First-principles data

Within hybrid DFT (HSE06), RhIrI4Cl2 (space group C2) is found to have a calculated band gap of 2.0 eV.

Within DFT (r2SCAN), La2Ni2Sn (space group Immm) is found to have a V/N of 22 Å³ per atom.

Within DFT (r2SCAN), Cl₃K₂Tl (space group Cmmm, No. 65) is found to have an ε_inf of 3.33.

As measured, TiBe2 (Fd-3m) has a density of 3.23 g/cm³. TiBe2 (space group Fd-3m) was studied in DFT (PBE), where its mass per unit volume equals 3.30 g/cc, its E_compound − E_competing phases equals -11 meV/atom, its cohesive energy per atom equals 4.44 eV/atom and its D(E_F) equals 0.47 per eV per atom.

LaNi₂Si (space group R3̄m, No. 166) was studied in DFT (r2SCAN), where its highest zone-centre vibrational wavenumber excluding the longitudinal-optical (LO) shift equals 372 cm⁻¹, its wavenumber of the softest optical phonon equals 86 cm⁻¹ and its frequency of La vibrating in phase with its periodic images equals 79 cm⁻¹.

Within r²SCAN+rVV10, TlScS2 (space group P63/mmc) is found to have a mass per unit volume of 5.71 g/cc, an E_compound − E_competing phases of -30 meV/atom and a cohesive energy per atom of 4.79 eV/atom.

O₄Rb₂TiZn (space group Cmc2₁, No. 36) was studied in DFT (r2SCAN), where its mass per unit volume equals 3.99 g/cc and its cohesive energy per atom equals 4.73 eV/atom.

Within DFT (r2SCAN), B2 nickel beryllide is found to have a net spin moment of 0.0 μB/atom.

Sr2HoSbO6 (space group P21/c) was studied in DFT (r2SCAN), where its bulk elastic modulus equals 149 GPa.

INa₆Se (space group Amm2, No. 38) was studied in r²SCAN+rVV10, where its net spin moment equals 0.0 μB/atom.

Li₂PtSb (space group F4̄3m, No. 216) was studied in DFT (PBEsol), where its formation enthalpy equals -0.7 eV/atom.

Within hybrid DFT (HSE06), ordered Mg₀.₅Zn₀.₅As₂ (space group F222, No. 22) is found to have a net spin moment of 0.0 μB/atom.

In the lab, BiSe (P-3m1) shows a formation enthalpy of -46.1 kJ/mol (298.15 K). Within r²SCAN+rVV10, BiSe (space group Fm-3m) is found to have a formation enthalpy of -0.1 eV/atom.

Ag₂GeO₆W (space group R3̄, No. 148) was studied in DFT (r2SCAN), where its V/N equals 11 Å³ per atom.

Experiment gives PbTe (Fm-3m) a volume of 29.18 Å³/atom (diffraction). Within self-consistent phonons (a learned potential corrected by r²SCAN+rVV10, on DFT's structure as the potential relaxed it when warm), altaite (lead telluride) is found to have a SCPH lattice vibrational free energy at 300 K (r2SCAN-corrected machine-learned force field) of -90.7 meV/atom, a V(300 K) from SCPH with an ML potential corrected to r²SCAN of 34.78 Å³ per atom and an anharmonicity measure σ at 300 K from SCPH with an r2SCAN-corrected potential of 0.34.

BPt₂Re₂ (space group P6₃/mmc, No. 194) was studied in DFT (r2SCAN), where its mass per unit volume equals 19.30 g/cc, its cohesive energy per atom equals 6.73 eV/atom and its D(E_F) equals 0.608 per eV per atom.